Compound & Symmetry & System & experimental value & Theory & Result \\
\hline
Ni$_2$CaSi & P6$_3$/mmc, no. 194 & - & - & r²SCAN & D$_{calc}$ 4.61 g/cm^3; E$_{compound}$ − E$_{competing}$ phases -29 meV per atom; cohesive energy E$_c$ 4.56 eV per atom; density of states at the Fermi energy 0.54 per eV per atom \\
Fe$_4$YGe$_2$ & P4$_2$/mnm, no. 136 & - & Fe4YGe2 (Pnnm): ordered moment = 0.63 μB (polycrystal, for Fe, 1.5 K, neutron powder diffraction) & r²SCAN & largest local moment 2.70 μ_B; μ_0M_s 1.09 T; modulus of the electron spin polarization P(E$_F$) 31 %; energy advantage of parallel spin alignment over the best alternative arrangement 40 meV per magnetic atom \\
Mn$_2$Lu$_2$Si$_2$C & C2/m, no. 12 & elements: Lu and Mn & - & r²SCAN & lowest E$_f$(Lu_Mn + Mn_Lu) 4.35 eV \\
CeSiO(10$\bar{1}$4) surface & R$\bar{3}$m, no. 166 & - & - & RPBE & E$_{ad}$ of N using RPBE -0.43 eV \\
Ti3Mo2Tc3 & Immm & - & - & r²SCAN & magnetic moment 0.00 Bohr magnetons per atom \\
PdCaSi & P2$_1$/c, no. 14 & - & - & r²SCAN & D$_{calc}$ 4.93 g/cm^3; E$_{compound}$ − E$_{competing}$ phases 7 meV per atom; cohesive energy E$_c$ 4.44 eV per atom; density of states at the Fermi energy 0.37 per eV per atom \\
Sc5Pt6Cd & Immm & - & - & r²SCAN & D$_{calc}$ 11.85 g/cm^3; E$_{compound}$ − E$_{competing}$ phases -1 meV per atom; cohesive energy E$_c$ 5.80 eV per atom; density of states at the Fermi energy 0.47 per eV per atom \\
HgCd2Te2Se & Cmc21 & (110) surface & - & r²SCAN+rVV10 & electron affinity E$_{ea}$ calculated with a semilocal XC functional 4.87 eV; ionization energy (IE) calculated with a semilocal XC functional 5.46 eV \\
monoclinic Pt$_3$Si & - & C$_\text{i}$ center & - & r²SCAN & binding energy of a single interstitial C atom -3.57 eV; ΔV$_{rel}$(C_i) 12.9 Å^3; M$_{tot}$(host cell + one C atom) − M$_{tot}$(host cell) 0.00 μ_B \\
Heusler Co2ZrSn & Fm-3m & - & - & r²SCAN & E$_{form}$ -0.40 eV per atom \\
NpK$_2$O$_4$ & I4/mmm, no. 139 & - & - & r²SCAN & largest local moment 0.93 μ_B; μ_0M_s 0.00 T; energy advantage of parallel spin alignment over the best alternative arrangement -13 meV per magnetic atom \\
CuPdLa(10$\bar{1}$1) surface & P$\bar{6}$m2, no. 187 & - & - & RPBE & E$_{ad}$ of H using RPBE -0.405 eV \\
Nb$_2$TiCdO$_8$(120) surface & P2, no. 3 & - & - & r²SCAN & surface energy σ 1.03 J/m^2 \\
Bi$_5$Sc$_6$Te & C2/m, no. 12 & - & - & r²SCAN+rVV10 & E$_{form}$ -0.95 eV per atom \\
Nb$_{16}$S & P4/mmm, no. 123 & no spin & - & r²SCAN & E$_{form}$ -0.03 eV per atom \\
IrP$_3$O$_9$(10$\bar{2}$) surface & P$\bar{1}$, no. 2 & - & - & r²SCAN & ionisation energy 7.37 eV \\
AlV$_2$N(10$\bar{1}$0) surface & P6$_3$/mmc, no. 194 & - & - & r²SCAN & electron work function 3.99 eV \\
ilmenite cadmium titanate(0001) surface & R$\bar{3}$, no. 148 & atoms: as cut, against: CdTe & - & HSE06, as a correction to r²SCAN+rVV10 & HSE06 ionization potential 4.75 eV; electron affinity (EA) from the HSE06 hybrid functional 0.11 eV \\
Be$_7$RuGe$_8$As$_{16}$(110) surface & P1, no. 1 & - & - & r²SCAN & surface energy σ 0.82 J/m^2 \\
BiAg$_3$Se$_3$ & R3c, no. 161 & temperature: 300, doping: 20 & - & a constant relaxation time in r²SCAN with spin-orbit coupling & constant-relaxation-time thermoelectric power for 10²⁰ electrons/cm³ at 300 K -146 μV K⁻¹; CRTA Seebeck coefficient α at a p-type carrier density of 10²⁰ cm⁻³ and 300 K 55 μV K⁻¹ \\
AlTi$_4$(103) surface & Imma, no. 74 & - & - & GGA-PBEsol & surface energy σ 2.20 J/m^2 \\
beryllium arsenide (Be$_3$As$_2$) & Ia$\bar{3}$, no. 206 & - & - & r²SCAN+rVV10 & E$_{form}$ -0.14 eV per atom \\
CdPd$_2$Ca$_2$ & Immm, no. 71 & - & - & r²SCAN & V/N 22.6 Å³ per atom \\
Ti$_4$Zr$_{12}$CdBa$_{15}$O$_{48}$(31$\bar{1}$) surface & Cm, no. 8 & - & - & r²SCAN & surface energy σ 1.41 J/m^2 \\
Sn$_5$Te$_6$(0001) surface & R$\bar{3}$m, no. 166 & - & - & the study of adsorption in HSE06+D4 (starting from r²SCAN's structures) & energy change on hydrogen adsorption using the HSE06 hybrid functional with Grimme's D4 dispersion 0.56 eV \\
CrNb$_2$Ti$_8$Sb$_5$ & I422, no. 97 & - & - & r²SCAN & magnetic moment 0.00 Bohr magnetons per atom \\
Ti$_2$SiC MAX phase & - & - & - & r²SCAN & D$_{calc}$ 4.39 g/cm^3; E$_{compound}$ − E$_{competing}$ phases 34 meV per atom; cohesive energy E$_c$ 6.27 eV per atom; density of states at the Fermi energy 0.36 per eV per atom \\
Al$_2$InAs$_3$ & Cc, no. 9 & - & - & r²SCAN, without spin-orbit coupling, over all directions & electron effective mass m* 0.12 m0 \\
Ge2 Ni2 Tb1(116) surface & I4/mmm & without spin polarization & - & r²SCAN & electron work function 4.05 eV \\
Ga$_{12}$Al$_{3}$BiP$_{16}$ & I-43m & carriers: holes & - & HSE & smallest eigenvalue of the HSE06 hole effective mass tensor 1.30 m0; largest eigenvalue of the HSE06 hole effective mass tensor 1.30 m0; assured valence-band density of states effective mass at the HSE06 level 5.39 m0; N$_v$*K* for holes (HSE06) 8.4; assured p-type complexity factor at the HSE06 level 8.4; minimum same-k energy spacing between the topmost valence band and the next near the valence band maximum in HSE06 1.22 eV \\
Ba$_3$SbP & P2$_1$/c, no. 14 & - & - & HSE & theoretical bandgap energy 1.30 eV \\
silver aluminum telluride (AgAlTe$_2$) & I$\bar{4}$2d, no. 122 & - & band gap = 2.27 eV (chalcopyrite, 300 K) & r²SCAN+rVV10 & theoretical minimum direct band gap 1.71 eV \\